Calculated properties

| Crystal | Symmetry | Case | Method | Calculated band gap Eg [eV] | measured |
|---|---|---|---|---|---|
| MnCoCu2O4 | I-4m2, tetragonal | - | LDA+U | 0.00 | - |
| InAlP2 | P-4m2 | - | RPBE | 1.57 | In0.5Al0.5P (zincblende random alloy, F-43m): smallest direct gap = 2.6 eV (film, low-temperature optical absorption) |
| Al2GaNi2Pt | Cmmm, orthorhombic | - | DFT (PBE) | 0.00 | - |
| ordered Cd0.75Zn0.25Te | Cm, monoclinic | +3% biaxial (001) strain at constant perpendicular cell length | DFT-LDA | 0.50 | - |
| VTi2HfO8 | Cm, monoclinic | - | PBE0 | 3.72 | - |
| Ge3C2 | Imm2 | at 16 GPa | rev-vdW-DF2 | 0.00 | - |
| NbTaLi2O6 | P4/m, tetragonal | external pressure of 6 GPa | HSE06@PBE | 3.98 | - |
| Al2Mo | Fm-3m | - | DFT-LDA | 0.00 | Al2Mo (phase not stated): band gap = 0 eV (metallic, no gap) |
| Cr2As | P4/nmm | -2% biaxial strain in the (001) plane | DFT-LDA | 0.00 | - |
| PZT 50/50 | P4/mmm, tetragonal | - | r2SCAN meta-GGA | 2.01 | - |
| strontium tellurite | P2_1/m, monoclinic | - | r²SCANh | 2.56 | - |
| Ti2ZrPb3O9 | P4mm, tetragonal | - | optB88-vdW | 1.70 | - |
| indium(I) oxide | Pn-3m, cubic | external pressure of 2 GPa | WC | 0.00 | - |
| K3Cl2I | P-6m2, hexagonal | external pressure of 6 GPa | WC | 3.46 | - |
| GeSi2O6 | C2 | +4.5% shear strain between [100] and [010] | WC | 4.52 | - |
| chalcopyrite copper gallium selenide | I-42d, tetragonal | (001) biaxial strain, ε = +0.8% | DFT (PBE) | 0.18 | unstrained CuGaSe2 (chalcopyrite, I-42d): band gap = 1.68 eV (300 K) |
| YAgOSe | R3m | at 16 GPa | DFT (PBE) | 0.81 | - |
| ScBPAs | R3m | - | HSEsol+SOC | 0.75 | - |
| ordered GeTe0.5Se0.5 | - | isolated sheet, uniaxial ε = -1% along the shortest lattice translation | rSCAN | 0.93 | - |
| B2NP | Pmm2 | - | GW (G₀W₀@PBEsol) | 2.11 | - |
| MnBi2Te4 | - | sheet | HSE06 hybrid DFT | 1.50 | - |
| dicopper tin trisulfide | Cm, monoclinic | uniaxial strain ε = +1% along [100] | DFT-LDA | 0.00 | - |
| BAl3N4 | P3m1, trigonal | - | r2SCAN meta-GGA | 4.69 | - |
| zirconium orthosilicate | I4_1/amd, tetragonal | +1.5% strain along the [001] axis, no transverse cell relaxation | PBE0@PBE | 7.56 | unstrained ZrSiO4 (body-centred tetragonal, I41/amd): band gap = 6.5 eV (approximate) |
| Ta3W2Pt5 | P4/mmm | -1.5% biaxial strain in the (001) plane | TPSS | 0.00 | - |
| niobium disulphide | Pa-3, cubic | external pressure of 8 GPa | DFT-LDA | 0.00 | NbS2 (P63/mmc) at ambient pressure: band gap = 0 eV (a metal, no gap) |
| ZrTiO4 | I-4m2 | -3% biaxial strain in the (001) plane | GW (G₀W₀@PBE) | 4.27 | unstrained ZrTiO4 (alloy, Pbcn): band gap = 3.65 eV (diffuse reflectance at room temperature) |
| KLaTe2 | R-3m | - | r²SCAN+rVV10 | 1.92 | - |
| CuLaSrO4 | Cmmm, orthorhombic | (001) biaxial strain, ε = -2.4% | DFT (PBEsol) | 0.00 | - |
| CrWO6 | Pmma, orthorhombic | - | DFT (PBE) | 0.00 | - |
| YGaN2 | P3m1 | - | GW (G₀W₀@PBE) | 1.47 | - |
| NbGe2Sb | P3m1 | - | optB88-vdW | 0.00 | - |